Simulation summary

| Compound | Space group | Case | lab value | Method | Remark | Result |
|---|---|---|---|---|---|---|
| ilmenite-type NaMnCl3 | - | - | - | DFT-PBEsol | - | calculated widest gap in the density of states around E_F 2.036 eV; calculated HOMO-LUMO gap 2.036 eV |
| CaIrO3-type MgGeO3 | - | nickel substitutional on germanium, 1/6 substitution | - | DFT-HSE06 | - | substitutional energy 3.00 eV |
| cubic NbRhSb | F-43m | - | - | DFT-PBEsol | - | net magnetization 0.19 μB/atom |
| triclinic Mg3ZnGa4 | P-1 | neutral gallium-on-magnesium antisite (12-fold site), simulation box of 32 atoms | - | DFT-PBEsol | - | density of states within about 0.4 eV of the Fermi energy 0.360 states/eV per atom |
| monoclinic In9Ga3SbSe11 | Cm | near configuration | - | r²SCAN+D3(BJ) | - | minimum distance between the two antimony atoms 2.919 Å |
| tetragonal ScZr2Fe | P4mm | tantalum substitutional on zirconium (13-fold site), 1/16 substitution | - | DFT-r2SCAN | - | density of states within about 0.4 eV of the Fermi energy 0.825 states/eV per atom |
| tetragonal La2PtN2 | I4/mmm | arsenic substitutional on nitrogen, 1/10 substitution | - | PET-OMat-S (machine-learned potential) | - | substitutional energy 1.68 eV |
| hexagonal Ni2Ge | P63/mmc | aluminum substitutional on nickel (14-fold site), x_Al = 25% | - | MS0 | - | density of states within about 0.4 eV of the Fermi energy 0.329 states/eV per atom |
| orthorhombic CrRh2(010) | Cmcm | 20.5-Å-thick slab | - | HSE12s | doubtful: it includes the strain energy of another functional's geometry | surface energy σ 2.83 J m⁻² |
| orthorhombic Mg2YNi(001) | Cmcm | 12.3-Å-thick slab | - | DFT-HSE06 | doubtful: it includes the strain energy of another functional's geometry | surface energy σ 0.98 J m⁻² |
| BaAuSbTe3 | P21/m | As substituting for Te (next to 1 Au and 2 Sb), 1 in 12 | - | PET-MAD-S 1.6 (machine-learned potential) | - | substitutional energy 0.69 eV |
| monoclinic Ga2AlAsSe3(010) | Cm | 3.9-Å-thick slab | - | DFT-HSE06 | - | valence band maximum below the vacuum level 6.58 eV |
| monoclinic Ti3B4 | C2/m | sulfur substitutional on boron (9-fold site), 1/20 substitution | - | DFT-HSE06 | - | substitutional energy 0.55 eV |
| Hf4TaSSe9 | P1 | neutral Hf vacancy (site 2 of 4), 30-atom cell | - | r²SCAN+D3(BJ) | doubtful: the cell, or its vacuum, may be too small for this result | mean radial shift ⟨Δr⟩ of the defect's first neighbours (negative if inward) 0.115 Å; maximum host-atom displacement 0.675 Å |
| BaNb2O6 | C2/m | (010) surface, 7.8 Å film | bulk BaNb2O6 (C2221): band gap 3.84 eV (powder, diffuse reflectance) | DFT-HSE06 | - | calculated band gap 5.22 eV |
| WMo7N4 | Pmm2 | neutral Mo vacancy (site 4 of 7), 24-atom cell | - | OFR2 | - | density of states within about 0.4 eV of the Fermi energy 0.565 states/eV per atom |
| cubic RhPdCuIn | F-43m | neutral indium vacancy, simulation box of 32 atoms | - | MS-PBEl | - | density of states within about 0.4 eV of the Fermi energy 0.734 states/eV per atom |
| K2Pb2AsSb | P3m1 | (11-20) surface, 4.4 Å film | - | DFT-r2SCAN | - | surface energy σ 0.32 J m⁻² |
| Na2SrO2 | P-3m1 | neutral Sr vacancy, 45-atom cell | - | DFT-HSE06 | - | calculated widest gap in the density of states around E_F 3.596 eV; calculated HOMO-LUMO gap 0.146 eV; total spin moment per cell 2 μ_B; maximum spin magnetic moment on a single atom 0.323 μ_B |
| tetragonal CsTl3Cd2Ti2O8 | P-4 | - | - | r²SCAN50+SOC | doubtful: it includes the strain energy of another functional's geometry | alloy formation enthalpy from the I-4 parent compounds Cs2CdTiO4 and Tl2CdTiO4 2.630 meV atom⁻¹ |
| monoclinic Cu3AgCd2Ge2Te8 | C2 | - | - | ωB97X | doubtful: it includes the strain energy of another functional's geometry | alloy formation enthalpy from the I-42m parent compounds Cu2CdGeTe4 and Ag2CdGeTe4 3.362 meV atom⁻¹ |
| tetragonal LaY2InO | P4/mmm | neutral lanthanum-on-indium antisite, simulation box of 30 atoms | - | DFT-r2SCAN | - | density of states within about 0.4 eV of the Fermi energy 0.685 states/eV per atom |
| BaYb2NiO5 | - | (100) film, about 7 Å thick | - | DFT-PBEsol | doubtful: the cells may be in different spin or electronic states, so their differences needn't come from the stated change | work function φ 3.54 eV |
| monoclinic Nb2Te3(100) | C2/m | 12.4-Å-thick slab | - | DFT-r2SCAN | doubtful: this method may have relaxed the cell to another structure than the given one | surface energy σ 0.05 J m⁻² |